Task: estimate the r2SCANh result for Na2Ti3O7 (space group P21/m) (remark: the highest of several in any direction).
Answer: Γ-point LO phonon wavenumber 977 cm^-1

Task: estimate the PBE+U result for uvarovite (Ca3Cr2Si3O12).
Answer: shear modulus (isotropic average) 84.7 GPa, isotropic Young's modulus 212 GPa, polycrystalline Poisson's ratio ν 0.252, single-crystal elastic constant C11 274 GPa, single-crystal elastic constant C12 76.5 GPa and single-crystal elastic constant C13 76.5 GPa
When it is measured, the shear modulus is 92 GPa (uvarovite garnet), the C11 is 304 GPa (uvarovite, garnet, single crystal, 298 K) and the C12 is 91 GPa (uvarovite, garnet, single crystal, 298 K).

Task: estimate the r2SCAN result for Na3MoO4Cl (space group P4/nmm).
Answer: enthalpy of formation -2.22 eV per atom

Q: What does r2SCAN's gap plus its shift to 300 K, by r2SCAN's harmonic phonons, and in part a learned potential's expansion of a structure that it relaxed and DFT didn't give for chalcopyrite CuGaS2 (structure from r2SCAN relaxation)?
A: The theoretical band gap is 1.10 eV.
In the lab, it shows a band gap of 2.43 eV (chalcopyrite, direct).

Task: estimate the LAK result for Ruddlesden–Popper Sr3Ti2O7 (space group I4/mmm, tetragonal) (structure from r2SCAN relaxation).
Answer: theoretical band gap 2.49 eV
In the lab, it shows a band gap of 3.14 eV (powder, UV-visible diffuse reflectance).

Q: What does LAK give for CdSb (space group Pbca)?
A: The lattice parameter a is 6.783 angstrom, the cell length b is 8.516 angstrom and the c lattice constant is 8.880 angstrom.
Measurements on it find a = 6.47 Å (300 K, on the paper's own axes).

Q: What does PBE+D3 give for Cu2MnAl Heusler alloy (space group Fm-3m)?
A: The lattice parameter a is 5.844 angstrom.
Experimentally, it has a = 5.949 Å.

Task: estimate the MS2 result for La3S4 (space group I-43d, cubic).
Answer: lattice parameter a 8.698 angstrom
Experiment gives La3S4 (I-43d) a = 8.748 Å (Th3P4 type).

Task: estimate the HSEsol result for NaAsSe2 (space group Pbca).
Answer: theoretical band gap 1.70 eV
In experiments on NaAsSe2 (Pc), the band gap is 1.75 eV (powder, optical absorption edge).

Task: estimate the PBEsol result for Heusler Mn2VAl (space group Fm-3m).
Answer: lattice parameter a 5.741 angstrom
Experimentally, Mn2VAl (Fm-3m) has a = 5.897 Å (L2_1 Heusler, polycrystal, 298 K, annealed, X-ray diffraction).

Q: What does GLLB-SC give for Cs2CdGe3Se8 (space group P212121, orthorhombic) (at the r2SCAN+rVV10 geometry)?
A: The theoretical Eg (direct) is 2.79 eV.
As measured, Cs2CdGe3Se8 (P212121) has a band gap of 2.49 eV (orthorhombic).

Task: estimate the HSEsol result for ReO3-type ScF3.
Answer: ion-clamped dielectric constant 2.03

Q: What does r2SCAN+rVV10 give for gamma-TiAl (space group P4/mmm)?
A: The enthalpy of formation is -0.44 eV per atom.
Experimentally, TiAl (P4/mmm) has a formation enthalpy of -72.7 kJ/mol, or -0.377 eV per atom.

Task: estimate the HISS result for CdGeP2 chalcopyrite (structure from r2SCAN relaxation).
Answer: theoretical Eg (direct) 2.09 eV
Measurements on it find a band gap of 1.8 eV.

Q: What does r2SCAN+rVV10 give for CdO (space group Fm-3m, cubic)?
A: The zone-center transverse-optic mode frequency ωTO is 275 cm^-1.
In the lab, it shows a zone-centre TO phonon of 32.5 meV.

Q: What does RPBE give for RhSi (space group P21/c)?
A: The volume per atom is 13.7 A^3/atom.
Experimentally, RhSi (P21/c) has a volume of 13.04 Å³/atom (diffraction).

Q: What does r2SCAN give for rhombohedral Sb2Te3?
A: The enthalpy of formation is -0.13 eV per atom.
Measurements on Sb2Te3 (R-3m) find a formation enthalpy of -56.5 kJ/mol (rhombohedral, 298 K).

Task: estimate the optB86b-vdW result for tetragonal TiRh.
Answer: μ_spin(Ti) 0.00 Bohr magnetons

Task: estimate the LAK result for Ba2HgS5 (space group Pnma, orthorhombic).
Answer: volume per atom 29.1 A^3/atom
As measured, Ba2HgS5 (Pnma) has a volume of 27.67 Å³/atom (293 K, diffraction).

Q: What does PBEsol give for rock salt NaF?
A: The theoretical band gap is 6.16 eV.
In the lab, NaF (Fm-3m) shows a band gap of 11.5 eV (approximate).

Q: What does HSEsol give for cubic SrTiO3 (space group Pm-3m)?
A: The theoretical Eg (direct) is 3.72 eV.
When it is measured, the smallest direct gap is 3.74 eV (photoelectrolysis quantum efficiency).

Q: What does G0W0@r2SCAN give for vacancy-ordered double perovskite Cs2SnBr6 (space group Fm-3m) (on the r2SCAN+rVV10 structure)?
A: The theoretical Eg (direct) is 3.66 eV.

Q: What does BLYP give for Heusler-type Mn3Si?
A: The volume per atom is 11.7 A^3/atom.
In experiments on Mn3Si (Fm-3m), the volume is 11.67 Å³/atom (diffraction).

Task: estimate the optB88-vdW result for C15 NbCr2.
Answer: B0 231 GPa
Experimentally, NbCr2 (Fd-3m) has a bulk modulus of 229.4 GPa (experiment quoted from Chu et al. 1995).